According to r2SCAN, Mg2GaSi (space group Amm2) (remark: without LO-TO splitting) has a top zone-centre optical mode of 347 cm⁻¹.
At the PBEsol level, MgPbSn4Se6 (space group P2/m) (applied [001]–[010] shear of +1.2%) (remark: without LO-TO splitting) shows a top zone-centre optical mode of 195 cm⁻¹.
At the GFN1-xTB (tight binding) level, Ag2HgCl2Br2 (space group C2) (remark: doubtful: it relaxed to a cell whose proportions differ from the given one's by over 8%; without LO-TO splitting) shows a top zone-centre optical mode of 220 cm⁻¹.
According to r2SCAN, Ba5Te3SSe (space group Cm) (+5.4% shear strain between [001] and [010]) (remark: without LO-TO splitting) has a top zone-centre optical mode of 183 cm⁻¹.
At the HISS+SOC level, LuRu3B (space group Pm-3m) (cell parameters taken from HfRu3B) (remark: without LO-TO splitting) shows a top zone-centre optical mode of 595 cm⁻¹.
At the PBEsol level, AgCuZnAl (space group P4mm) (remark: without LO-TO splitting) shows a top zone-centre optical mode of 276 cm⁻¹.
According to HSE06, Al2GeS (space group I-42d) (biaxially strained by -1.5% in the (110) plane, cell otherwise fixed) (remark: without LO-TO splitting) has a top zone-centre optical mode of 411 cm⁻¹.
According to PBEsol, AlGa3TiO8 (space group Cm) (under an applied pressure of 10 GPa) (remark: without LO-TO splitting) has a top zone-centre optical mode of 842 cm⁻¹.
According to HSE12s, LaPt2Al (space group R-3m) (remark: without LO-TO splitting) has a top zone-centre optical mode of 305 cm⁻¹.
At the r2SCAN level, LaGeN2F (space group Cmcm) (remark: without LO-TO splitting) shows a top zone-centre optical mode of 978 cm⁻¹.
At the PBEsol level, PbS (lead sulphide) (space group P21/m) (under an applied pressure of 3 GPa) (remark: without LO-TO splitting) shows a top zone-centre optical mode of 262 cm⁻¹. Experiment gives PbS (Fm-3m) at ambient pressure a highest zone-centre phonon of 65.04 cm⁻¹ (300 K, zone-centre TO phonon).
At the HSE06 level, WPd2 (space group Immm) (remark: without LO-TO splitting) shows a top zone-centre optical mode of 228 cm⁻¹.